First-principles data

When aluminium antimonide is calculated with r2SCAN+D4, the volume is 29.2 Å³/atom. In the lab, AlSb (F-43m) shows a volume of 28.86 Å³/atom (diffraction).
When LuCo3 (No. 166) is calculated with HSEsol, the volume is 14.3 Å³/atom.
We ran revPBE on ScAg2 (I4/mmm) and found that its volume is 19.6 Å³/atom.
When FeGe(OH)6 (P1) is calculated with rev-vdW-DF2, the volume is 7.6 Å³/atom.
We ran r2SCAN+D3 on orthorhombic YFO (No. 62) and found that its volume is 11.1 Å³/atom. Measurements on it find a volume of 11.19 Å³/atom (diffraction).
We ran rVV10 on diopside (calcium magnesium disilicate) and found that its volume is 11.2 Å³/atom. In experiments on it, the volume is 10.98 Å³/atom (diffraction).
When CsTmCdTe3 (No. 63) is calculated with revPBE+D3, the volume is 35.5 Å³/atom. In the lab, it shows a volume of 36.54 Å³/atom (293 K, diffraction).
When pseudowollastonite-type strontium metasilicate is calculated with optB88-vdW, the volume is 15.0 Å³/atom. In the lab, it shows a volume of 14.92 Å³/atom (293 K, diffraction).
We ran rev-vdW-DF2 on Heusler Ru2TiSi and found that its volume is 13.3 Å³/atom.
When Cs2SnP2Se6 (No. 14) is calculated with PBE, the volume is 36.1 Å³/atom. Measurements on it find a volume of 32.97 Å³/atom (293 K, diffraction).
When Ni3P (I-4) is calculated with PBEsol, at 300 K with vibrations, on the crystal relaxed again in that, the volume is 10.7 Å³/atom. Measurements on it find a volume of 10.98 Å³/atom (diffraction).
When C15 CaAl2 (Fd-3m) is calculated with LAK, the volume is 21.1 Å³/atom. In the lab, CaAl2 (Fd-3m) shows a volume of 21.49 Å³/atom (diffraction).
We ran HSE06 on Sr (Fm-3m) and found that its volume is 57.1 Å³/atom. As measured, it has a volume of 56.32 Å³/atom (diffraction).
When trithorium tetranitride (No. 166) is calculated with HSE06, the volume is 16.8 Å³/atom. In experiments on Th3N4 (R-3m), the volume is 16.94 Å³/atom (diffraction).
When B2 IrAl (No. 221) is calculated with rev-vdW-DF2, the volume is 13.6 Å³/atom.
We ran PBE+U on La4Cu6MnS10 (P-1) and found that its volume is 19.6 Å³/atom. Measurements on La4Cu6MnS10 (P-1) find a volume of 19.36 Å³/atom (diffraction).
When chalcopyrite AGS (No. 122) is calculated with PBE, the volume is 22.1 Å³/atom. Experimentally, it has a volume of 21.15 Å³/atom (diffraction).
When BiCdO2Cl (P21/m) is calculated with r2SCAN, the volume is 19.0 Å³/atom. Experiment gives BiCdO2Cl (P21/m) a volume of 18.65 Å³/atom (293 K, diffraction).
We ran AFQMC on dolomite CaMg(CO3)2 (R-3) (on the r2SCAN structure) (remark: in a supercell of 10 atoms, carried to the infinite crystal by the RPA) and found that its volume is 10.7 Å³/atom. In the lab, it shows a volume of 10.65 Å³/atom (diffraction).
We ran PBEsol on CaAl2Si2O7(OH)2·H2O (No. 63) and found that its volume is 8.9 Å³/atom. When it is measured, the volume is 8.88 Å³/atom (295 K, diffraction).
We ran MS2 on manganese metagermanate (No. 61) and found that its volume is 12.2 Å³/atom. In the lab, it shows a volume of 12.07 Å³/atom (diffraction).
We ran r2SCAN0 on hcp Tb (P63/mmc) and found that its volume is 33.9 Å³/atom. As measured, it has a volume of 32.13 Å³/atom (diffraction).
We ran vdW-DF2 on K3Cr2P3S12 (No. 14) and found that its volume is 27.9 Å³/atom. In the lab, it shows a volume of 25.68 Å³/atom (diffraction).
When lithium tungsten oxide-I is calculated with HSE06+D3, the volume is 13.1 Å³/atom. In experiments on Li2WO4 (R-3), the volume is 13.61 Å³/atom (diffraction).
When alpha-quartz GeO2 (P3121) is calculated with SCAN, the volume is 13.5 Å³/atom. When GeO2 (P3121) is measured, the volume is 13.54 Å³/atom (298 K, diffraction).
We ran r2SCAN on kesterite CZGS and found that its volume is 18.6 Å³/atom.
We ran vdW-DF-cx on Cr3B4 (Immm) and found that its volume is 7.9 Å³/atom. In experiments on it, the volume is 8.20 Å³/atom (diffraction).
When Rb2Cu2TiS4 (No. 132) is calculated with r2SCAN+D3, the volume is 22.4 Å³/atom. As measured, it has a volume of 22.95 Å³/atom (153 K, diffraction).
When AsSeI (No. 14) is calculated with vdW-DF2, the volume is 36.2 Å³/atom. As measured, AsSeI (P21/c) has a volume of 30.09 Å³/atom (diffraction).
When pyrophanite (MnTiO3) (R-3) is calculated with PET-OMATPES (a learned potential that was trained on r2SCAN), at its own relaxed structure and not DFT's, the volume is 10.8 Å³/atom. In the lab, it shows a volume of 10.89 Å³/atom (diffraction).
We ran B3LYP on xenotime holmium orthophosphate and found that its volume is 12.1 Å³/atom. Experimentally, it has a volume of 11.86 Å³/atom (diffraction).
We ran PBE+D3 on cubic caesium calcium chloride and found that its volume is 31.4 Å³/atom.